Simulation summary

According to r²SCAN, Ti$_{8}$N$_{7}$ in No. 12 has a bulk modulus B of 258 GPa.
At the PBEsol level, TaNb2O3 in P4/mmm shows a total magnetic moment per atom of 0.0 μB/atom.
According to r²SCAN, Sr$_{3}$As$_{2}$O$_{6}$ in No. 166 has a crystal density of 4.84 g/cm³, an energy above the convex hull of competing phases of 0 meV per atom and a cohesive energy (E$_{coh}$) of 5.00 eV atom⁻¹.
According to r²SCAN, TaScC$_{2}$ (10$\bar{1}$4) in No. 166 has a *CH$_{3}$ adsorption energy ΔE from r2SCAN of 0.19 eV.
At the a calculation of effective masses (r2SCAN on HSE06's structure, without spin-orbit coupling) level, CdSb$_{2}$O$_{4}$ in No. 135 shows an energy separation between the CBM and the opposite-spin conduction band edge of 0.00 eV, a CB to CB+1 separation ΔE at the CBM k-point of 0.25 eV, a smallest energy separation to the next band among states near the valence band maximum of 0.00 eV, a smallest principal effective mass of holes of 1.48 m_0, a hole effective mass in the heaviest direction of 2.05 m_0 and a depth of the highest opposite-spin valence state below the valence band maximum of 0.00 eV.
According to r²SCAN, Mg4Co2Rh5P6 in I4/mmm has a bulk modulus B of 167 GPa.
At the r²SCAN level, Hg$_{2}$Mg$_{2}$Ag$_{3}$Tl$_{5}$Na$_{2}$S$_{14}$ (100) in No. 4 shows an E$_{surf}$ of 0.3 J m-2.
According to r²SCAN, MoAl$_{2}$O$_{6}$ in No. 136 has a formation enthalpy of -2.7 eV atom⁻¹.
At the r²SCAN level, LiNa$_{14}$ in No. 87 shows a crystal density of 1.00 g/cm³, an energy above the convex hull of competing phases of 7 meV per atom, a cohesive energy (E$_{coh}$) of 1.10 eV atom⁻¹ and a DOS at the Fermi level of 0.46 per eV per atom.
At the r²SCAN level, ordered Mg$_{0.8}$Zn$_{0.2}$O in No. 65 shows a crystal density of 4.31 g/cm³, an energy above the convex hull of competing phases of 18 meV per atom and a cohesive energy (E$_{coh}$) of 4.94 eV atom⁻¹.
According to HSEsol, stannite SnHgCu$_{2}$Te$_{4}$ has a theoretical energy gap of 0.4 eV.
According to r2SCAN+rVV10, orthorhombic Bi$_{2}$Se$_{3}$ in No. 62 has a formation enthalpy of -0.4 eV atom⁻¹. In the lab, Bi2Se3 (R-3m) shows a formation enthalpy of -140.2 kJ/mol, or -0.2906 eV/atom (298 K).
According to r²SCAN, Mo$_{15}$Se$_{19}$ in No. 176 has a volume of 23 Å3/atom. In the lab, Mo15Se19 (R-3c) shows a volume of 22.53 Å³/atom (diffraction).
According to RPBE, Ni$_{2}$Co$_{2}$Fe (115) in No. 123 has an oxygen adsorption energy calculated with the RPBE functional of -0.14 eV.
At the r2SCAN+rVV10 level, a neutral vacancy on the Cl sublattice in LaTl$_{2}$Cl$_{5}$ in No. 62 shows a M$_{tot}$(with vacancy) − M$_{tot}$(pristine) of 1 μB.
According to r2SCAN+rVV10, YLi$_{3}$Sb$_{2}$ in No. 164 has a bulk modulus B of 48 GPa.
At the r²SCAN level, TiO$_{2}$ in No. 139 shows a bulk modulus B of 198 GPa. Experimentally, TiO2 (rutile, P42/mnm) has a bulk modulus of 215 GPa.
At the r²SCAN level, NdMgAlGeTe2 in R-3m (remark: 4f levels left out) shows a theoretical energy gap of 0.2 eV.
At the r2SCAN+rVV10 level, Sr2GeO4 in I4/mmm shows a total magnetic moment per atom of 0.0 μB/atom.
According to HSEsol, ordered Mg$_{0.25}$Cd$_{0.25}$Zn$_{0.5}$Te in No. 121 has a theoretical smallest direct band-gap energy E$_{g}$,dir of 2.16 eV, a theoretical electronic band gap E$_{g}$ with SOC included of 1.86 eV, a crystal density of 5.27 g/cm³ and an energy above the convex hull of competing phases of 15 meV per atom.
At the r²SCAN level, Mg3NiTi4N8 in R-3m shows a modulus of elasticity in shear of 164 GPa and a modulus of elasticity in tension of 396 GPa.
At the r2SCAN+U level, Sn$_{2}$MnO$_{6}$ in No. 136 shows a crystal density of 6.43 g/cm³ and an energy above the convex hull of competing phases of 40 meV per atom.
According to r²SCAN, Sc$_{2}$Si$_{3}$ (151) in No. 63 has an E$_{vac}$ − E$_{F}$ of 4.3 eV.
At the r²SCAN level, AlGaZnHf in No. 47 shows a modulus of elasticity in shear of 81 GPa and a modulus of elasticity in tension of 197 GPa.
According to PBEsol, Cu$_{4}$Rh$_{2}$Cs$_{2}$P$_{5}$ in No. 139 has a total magnetic moment per atom of 0.0 μB/atom.
At the r²SCAN level, ZnHf (310) in No. 221 shows an E$_{surf}$ of 2.1 J m-2.
At the r²SCAN level, the (112) surface of Pd6GaSb in P4/mmm shows an E$_{surf}$ of 1.2 J m-2.
According to r²SCAN, AgTi$_{2}$C in No. 11 has a volume of 14 Å3/atom.
At the r²SCAN level, TaMo3C4 in P63/mmc shows a crystal density of 10.18 g/cm³, a cohesive energy (E$_{coh}$) of 7.16 eV atom⁻¹ and a DOS at the Fermi level of 0.243 per eV per atom.
According to r²SCAN, Sn$_{3}$Ga$_{16}$Zn$_{5}$SbAs$_{23}$ in No. 1 has a volume of 24 Å3/atom.
According to r²SCAN, Ga$_{2}$Sr$_{2}$O$_{5}$ in No. 46 has a bulk modulus B of 133 GPa.
According to r²SCAN, AgGa11O17 in Cmcm has a crystal density of 5.55 g/cm³, an energy above the convex hull of competing phases of 45 meV per atom and a cohesive energy (E$_{coh}$) of 4.79 eV atom⁻¹.